DFT results

Experiment gives unstrained PbS2Sn (Pnma) an optical gap of 1.05 eV. Within LDA, PbS2Sn in P63mc, hexagonal (same cell size and shape as CdSnS2) is found to have a computed VBM–CBM gap of 0.00 eV.

Within r²SCAN, AuRhS2 in R-3m, rhombohedral is found to have an average electron effective mass of 0.35 m0.

LaSBr in Pmmn (on the lattice of DySBr) was studied in HSE06+D3(BJ), where its computed smallest valence-to-conduction band gap at the same k-point equals 3.214 eV.

CoTi3 in Immm, orthorhombic (sheared by +4.5% between the [100] and [001] axes) was studied in CHGNet 0.3.0 (machine-learned potential), where its ΔE vs. the undeformed cell equals 3.219 meV per atom and its σ_shear equals 1.644 GPa.

Within r²SCAN, GaKPo2 in I4/mcm, tetragonal is found to have an average electron effective mass of 0.25 m0.

Al4GaN5 in I4/m, tetragonal (+1.5% strain applied along the [001] axis) was studied in PET-OMAD-S (machine-learned potential), where its directionally averaged lattice thermal conductivity κL at room temperature equals 21.61 W/(m K), its lattice thermal conductivity perpendicular to the c axis at room temperature equals 21.05 W/(m K), its lattice contribution to the c-axis thermal conductivity at room temperature equals 22.74 W/(m K) and its mean κ_lat of the monoisotopic crystal at room temperature equals 21.75 W/(m K).

Within PBEsol, Ga2Zr in P6/mmm, hexagonal is found to have a D(E) averaged from about 0.2 eV below to about 0.2 eV above EF of 0.187 states/eV per atom and an average electron speed at the Fermi level of 4.671 10⁵ m/s.

double perovskite LiBa2ReO6 in Fm-3m was studied in LDA (remark: doubtful: it includes the strain energy of another functional's geometry), where its E_f equals -2.72 eV/atom.

Within PBEsol, HfNb2Ta2 in C2/m, monoclinic is found to have a D(E) averaged from about 0.2 eV below to about 0.2 eV above EF of 1.471 states/eV per atom, a Hill shear modulus of 45.58 GPa, an E_VRH of 125.5 GPa, a Poisson's ratio νH in the Hill approximation of 0.377, a polycrystalline longitudinal elastic wave velocity vl of 4.184 km s⁻¹ and a vt (polycrystal) of 1.859 km s⁻¹.

Within PBEsol+SOC, ScLiZnAl in F-43m is found to have an E_f of -0.31 eV/atom.

HfNi2Si2 in I4/mmm, tetragonal was studied in HSE12s, where its D(E) averaged from about 0.2 eV below to about 0.2 eV above EF equals 0.314 states/eV per atom.

In the lab, MgS (rock salt, Fm-3m) shows a static permittivity of 11. NiAs-type magnesium sulphide in P63/mmc, hexagonal was studied in r²SCAN, where its total (electronic + ionic) dielectric constant equals 13.1.

Mo2Zr3 in R-3m, rhombohedral was studied in PBEsol, where its lowest zone-center optical phonon frequency (negative if imaginary) equals 128.3 cm⁻¹, its phonon-limited in-plane resistivity ρab at room temperature equals 64.06 μΩ·cm, its phonon-limited electrical resistivity ρc at room temperature equals 30.58 μΩ·cm, its total EPC strength λ equals 0.785 and its 300 K electron mean free path equals 2.576 nm.

Experiment gives MoO3 (orthorhombic alpha-MoO3, Pnma) a smallest direct gap of 3.2 eV (nanostructure, diffuse reflectance spectroscopy). beta′-molybdic oxide ((001) biaxial strain, ε = +2%) was studied in DD-r²SCANH, where its computed smallest valence-to-conduction band gap at the same k-point equals 2.825 eV.

Ni2AuGa in P4/mmm was studied in PET-OMat-S (machine-learned potential), where its elastic constant C44 equals 89.70 GPa, its Poisson's ratio νH in the Hill approximation equals 0.318, its polycrystalline longitudinal elastic wave velocity vl equals 4.548 km s⁻¹, its vt (polycrystal) equals 2.349 km s⁻¹ and its θD^el equals 330.2 K.

AlIO6Ra in P312, trigonal was studied in PET-MAD-S 1.6 (machine-learned potential), where its lowest zone-center optical phonon frequency (negative if imaginary) equals 93.23 cm⁻¹.